Calculated properties

1. ordered Sn0.5Ge0.5Te2 (space group Cmc21, no. 36): r2SCAN meta-GGA DOS within ~0.4 eV of EF 0.317 states/eV per atom
2. ordered Sn0.75Si1.25GeC (space group P3m1, no. 156), at 5 GPa: LAK DOS within ~0.4 eV of EF 0.110 states/eV per atom
3. Co3Ni5Si3Ge (space group Pm, no. 6), +3.38% shear strain between [001] and [100]: TPSS DOS within ~0.4 eV of EF 0.623 states/eV per atom
4. Fe2AsBr (space group P-6m2, no. 187), spins alternating (10-10) planes: DFT (PBEsol) DOS within ~0.4 eV of EF 0.681 states/eV per atom, max. atomic spin moment ms 2.445 μB, total energy with respect to the ferromagnetically initialised solution -132.7 meV per Fe atom
5. Ta3CrC2 (space group P63/mmc): DFT (PBE) DOS within ~0.4 eV of EF 0.585 states/eV per atom
6. W5Mo2C7 (space group Cm), +3.6% uniaxial strain along [001], other dimensions held: DFT (PBE) DOS within ~0.4 eV of EF 0.185 states/eV per atom, energy relative to the unstrained structure 28.89 meV atom⁻¹, axial stress under uniaxial loading (tensile positive) 23.41 GPa
7. chromium mononitride (space group I4/mmm, no. 139), +2.4% biaxial strain in the (100) plane: SCAN (remark: doubtful) DOS within ~0.4 eV of EF 0.064 states/eV per atom
8. TiW5N6 (space group P-31m, no. 162): r2SCAN meta-GGA DOS within ~0.4 eV of EF 0.416 states/eV per atom
9. HfWO4 (space group Pc, no. 7), +1% biaxial strain in the (001) plane: DFT-LDA DOS within ~0.4 eV of EF 0.325 states/eV per atom, energy relative to the unstrained structure 2.278 meV atom⁻¹, average in-plane normal stress (+ tensile, − compressive) 3.461 GPa
10. WMo2ReSe8 (space group Pmm2, no. 25): GFN1-xTB (tight binding) (remark: doubtful: it relaxed to a cell whose proportions differ from the given one's by over 8%) DOS within ~0.4 eV of EF 0.245 states/eV per atom, VRH shear modulus G 22.50 GPa, isotropic Young's modulus in the Voigt–Reuss–Hill (VRH) scheme 57.68 GPa
11. trititanium pentoxide (space group C2/m, no. 12), -0.5% biaxial strain in the (100) plane: DFT (PBEsol) (remark: doubtful) DOS within ~0.4 eV of EF 0.370 states/eV per atom
12. PbGe2SnTe5 (space group P3m1, no. 156), P3m1 order with 40% unlike pairs: rev-vdW-DF2 DOS within ~0.4 eV of EF 0.525 states/eV per atom, configurational energy relative to the ordered P3m1 structure containing 20% unlike pairs 3.400 meV atom⁻¹
13. WNb2Mo3Co7 (space group R3m, no. 160): DFT (PBE) DOS within ~0.4 eV of EF 1.216 states/eV per atom, spin polarization around the Fermi energy -8.72 %, max. atomic spin moment ms 1.249 μB
14. BAlNSb (space group P3m1, no. 156), at 4 GPa: DFT (PBEsol) DOS within ~0.4 eV of EF 0.170 states/eV per atom
15. ZrCo6Ge3Si3 (space group P-6m2): MS2 DOS within ~0.4 eV of EF 0.477 states/eV per atom
16. cobalt aluminide (space group R-3m, no. 166), no spin: DFT (PBEsol) DOS within ~0.4 eV of EF 1.044 states/eV per atom, energy difference ΔE relative to the calculation started from ferromagnetic (FM) order 9.41 meV per Co atom
17. Li8VO6 (space group R-3, no. 148), -1% biaxial strain in the (0001) plane: SCAN (remark: doubtful) DOS within ~0.4 eV of EF 0.188 states/eV per atom, spin polarization around the Fermi energy 100 %
18. Fe3PtPd4Ni4 (space group Pmm2, no. 25), +0.75% shear strain between [100] and [010]: DFT (PBE) DOS within ~0.4 eV of EF 0.951 states/eV per atom, spin polarization around the Fermi energy -58.36 %, max. atomic spin moment ms 3.201 μB, energy relative to the unstrained structure 0.236 meV atom⁻¹, τ 0.782 GPa
19. spinel lithium manganate: DFT (PBEsol) DOS within ~0.4 eV of EF 0.321 states/eV per atom, spin polarization around the Fermi energy -95.35 %, max. atomic spin moment ms 2.114 μB
20. Ru2CoNiSi8 (space group Cm, no. 8), +1% uniaxial strain along [010]: DFT (PBEsol) DOS within ~0.4 eV of EF 0.305 states/eV per atom, energy relative to the unstrained structure 0.614 meV atom⁻¹, axial stress under uniaxial loading (tensile positive) 1.566 GPa
21. TaMo3As4 (space group Cmc21, no. 36), +4.5% shear strain between [001] and [010]: r2SCAN meta-GGA DOS within ~0.4 eV of EF 0.541 states/eV per atom, energy relative to the unstrained structure 13.37 meV atom⁻¹, τ 5.660 GPa
22. ZnMn2Te4 (space group Fd-3m, no. 227): DFT (PBE) DOS within ~0.4 eV of EF 0.478 states/eV per atom, spin polarization around the Fermi energy 41.96 %, max. atomic spin moment ms 3.682 μB
23. Hf2ZrTaO8 (space group Pmm2, no. 25), +1% biaxial strain in the (001) plane, other dimensions held: DFT (PBE) (remark: doubtful) DOS within ~0.4 eV of EF 0.291 states/eV per atom
24. δ-molybdenum mononitride (space group P63mc, no. 186), at 10 GPa, started as P63mc: PW91 DOS within ~0.4 eV of EF 0.408 states/eV per atom
25. C14 Laves phase TiFe2, -1.5% biaxial strain in the (0001) plane: LAK (remark: doubtful) DOS within ~0.4 eV of EF 0.560 states/eV per atom, spin polarization around the Fermi energy -2.17 %, max. atomic spin moment ms 2.412 μB [experiment: TiFe2 (P63/mmc): ordered moment 1.4 μB (for Fe, the largest, on the 6h site, at 4 K)]
26. Ti3W3Al2C4 (space group P-3m1, no. 164): DFT (PBEsol) DOS within ~0.4 eV of EF 0.343 states/eV per atom
27. MgCo6Ge6 (space group P6/mmm), +0.5% biaxial strain in the (10-10) plane: DFT-LDA DOS within ~0.4 eV of EF 0.647 states/eV per atom
28. Nb2S3Te (space group Pmn21): optB86b-vdW DOS within ~0.4 eV of EF 0.663 states/eV per atom
29. Au9HgSn2 (space group C2, no. 5), +2% biaxial strain in the (001) plane: DFT-LDA DOS within ~0.4 eV of EF 0.296 states/eV per atom
30. LiNbP3O10H (space group C2, no. 5): revPBE (remark: doubtful) DOS within ~0.4 eV of EF 0.443 states/eV per atom
31. Nb3Ru2Al7 (space group Fmmm, no. 69), -1.5% biaxial strain in the (100) plane, other dimensions held: DFT (PBEsol) DOS within ~0.4 eV of EF 0.675 states/eV per atom, energy relative to the unstrained structure 8.785 meV atom⁻¹, average in-plane normal stress (+ tensile, − compressive) -6.010 GPa
32. Ba3RhTaO7 (space group I4mm, no. 107): optB88-vdW (remark: doubtful) DOS within ~0.4 eV of EF 0.176 states/eV per atom